Simulation summary

Q: What does PBEsol give for diiron carbide in I4/mcm, #140?
A: The volume is 8.4 Å³ per atom.

Task: estimate the MACE-MPA-0+D3(BJ) (machine-learned potential) result for CeNI in P4/nmm.
Answer: volume 24.1 Å³ per atom

Q: What does r2SCAN+D4 give for Zn₃SSeTe in Cm, #8?
A: The volume is 23.1 Å³ per atom.

Task: estimate the HSE06 result for Al₄NAs₃ in Amm2, #38 ((010) in-plane biaxial strain of +3%).
Answer: strain energy Es 17.67 meV per atom and direction-averaged in-plane stress σip (positive for tension) 4.755 GPa

Q: What does r2SCAN+D3(BJ) give for Ba₂WO₅ in Pnma, #62 (ε = +3.6% along [100], all other strain components zero)?
A: The mean electronic dielectric constant ε∞ is 4.112 and the isotropically averaged refractive index n(λ → ∞) is 2.028.

Q: What does r2SCAN+D3(BJ)-ATM give for CsLuS₂ in P6₃/mmc, #194 (remark: without LO-TO splitting)?
A: The highest optical phonon frequency at Γ is 293 cm^-1.

Q: What does PBEsol give for CsKPbF₆ in P312, #149?
A: The electron effective mass m* is 1.34 mₑ.

In experiments on SrPbF6 (P42/mmc), the volume is 15.20 Å³/atom (diffraction).
Task: estimate the r2SCAN result for strontium hexafluoroplumbate(IV) in Fm3̄m, #225.
Answer: volume 22.4 Å³ per atom

Task: estimate the PBEsol result for Mn2OsSi in F-43m (remark: not the ground state).
Answer: magnetic moment 0.51 Bohr magnetons per atom

Task: estimate the PBEsol result for HfZrTa2Ge2 in I4mm (remark: without LO-TO splitting).
Answer: highest optical phonon frequency at Γ 243 cm^-1

Task: estimate the OFR2 result for NbSi4C5 in P3m1.
Answer: computed VBM–CBM gap 0.00 eV

Q: What does r2SCAN give for ordered GaP₀.₇₅As₀.₂₅ in P3m1, #156 ((112̄0) in-plane biaxial strain of +1%)?
A: The (112̄0) out-of-plane strain is -0.486 %.

Task: estimate the HSE06 result for ordered AlP₀.₇₅As₀.₂₅ in P4̄m2, #115 ((001) in-plane biaxial strain of -1%).
Answer: min. optical phonon freq. at Γ (imag. as negative) 100.0 cm^-1

Task: estimate the PBEsol result for ordered Zn₀.₈Cd₀.₂S in I4̄m2, #119.
Answer: static k value 9.3

Q: What does r2SCAN give for AlSb3Nb4O16 in P1?
A: The min. optical phonon freq. at Γ (imag. as negative) is 55.38 cm^-1, the mean electronic dielectric constant ε∞ is 4.820 and the isotropically averaged refractive index n(λ → ∞) is 2.195.

Task: estimate the PET-OMat-S (machine-learned potential) result for Zr₄MoAl₃ in I4/mmm, #139.
Answer: bulk modulus B 111 GPa

Q: What does optB86b-vdW give for AcLaTl2SeS3 in Pm?
A: The orientationally averaged effective hole mass (harmonic average) is 0.433 mₑ.

Task: estimate the PBEsol result for ordered Sc₀.₅Al₀.₅N in P4̄m2, #115 ((001) in-plane biaxial strain of -2%).
Answer: strain energy Es 6.119 meV per atom and direction-averaged in-plane stress σip (positive for tension) -4.046 GPa

Q: What does r2SCAN give for CdScS2 in R-3m (on the lattice of MgScS2)?
A: The min. optical phonon freq. at Γ (imag. as negative) is 129.5 cm^-1.

Task: estimate the r2SCAN result for YBi₃O₄Se₂ in Amm2, #38 ((001) in-plane biaxial strain of -1%).
Answer: cell length a 5.420 Å, unit-cell edge length b 5.420 Å, length of lattice vector c 12.33 Å, volumetric mass density 8.601 g/cc, average nearest-neighbour interatomic distance 2.453 Å and shortest Se nearest-neighbour distance 3.166 Å

Task: estimate the RPA@r2SCAN result for ScRuNiAl in F-43m (remark: doubtful: it includes the strain energy of another functional's geometry).
Answer: E_f -0.63 eV atom⁻¹

Q: What does r2SCAN-L give for Z-phase TaCrN in P4/nmm, #129 ((100) in-plane biaxial strain of +1%)?
A: The density of states within about 0.2 eV of the Fermi energy is 0.365 states/eV per atom, the strain energy Es is 3.495 meV per atom and the direction-averaged in-plane stress σip (positive for tension) is 5.387 GPa.

Task: estimate the LDA result for HfGeTe in P4/nmm.
Answer: density of states within about 0.2 eV of the Fermi energy 0.209 states/eV per atom

Task: estimate the MACE-MPA-0 (machine-learned potential) result for CaPd₂Sn in C2/m, #12.
Answer: volume 21.6 Å³ per atom

Q: What does PBEsol give for A15 V₃Pt in Pm3̄n, #223 (-1.5% strain applied along the [110] axis)?
A: The density of states within about 0.2 eV of the Fermi energy is 1.401 states/eV per atom, the strain energy Es is 2.408 meV per atom and the uniaxial stress (tension positive) is -3.958 GPa.

Q: What does PET-OMAD-S (machine-learned potential) give for YIn3Cu4O8 in R-3m?
A: The volume is 14.0 Å³ per atom.

Task: estimate the PBEsol result for BeCd₂O₃ in Imm2, #44 ((001) in-plane biaxial strain of -1.6%) (remark: without LO-TO splitting).
Answer: highest optical phonon frequency at Γ 754 cm^-1

Measurements on CuSbS2 (orthorhombic chalcostibite, Pnma) find a highest zone-centre phonon of 332 cm⁻¹ (film, Raman spectroscopy).
Q: What does r2SCAN give for chalcostibite CuSbS2 in Pnma (remark: without LO-TO splitting)?
A: The highest optical phonon frequency at Γ is 341 cm^-1.

Q: What does r2SCAN give for CsKNaAu₃Bi₂ in R3m, #160?
A: The orientationally averaged effective hole mass (harmonic average) is 0.250 mₑ, the largest normal-mode wavenumber at the simulation cell's Brillouin-zone center is 160.1 cm^-1 and the energy of mixing ΔE_mix (reference states: CsNa₂Au₃Bi₂ and CsK₂Au₃Bi₂, both in space group R3̄m) is 11.52 meV per atom.

Task: estimate the LDA result for MnC₂N₂SeS in Cm, #8 (remark: not the ground state).
Answer: magnetic moment 0.71 Bohr magnetons per atom

Experimentally, PdCu (Pm-3m) at ambient pressure has a band gap of 0 eV (metallic, no gap).
Task: estimate the PBEsol result for β-PdCu (under an applied pressure of 4 GPa).
Answer: computed VBM–CBM gap 0.00 eV

Task: estimate the MS-B86bl result for NbMn₄Pb in F4̄3m, #216 (remark: doubtful).
Answer: E_f 0.21 eV atom⁻¹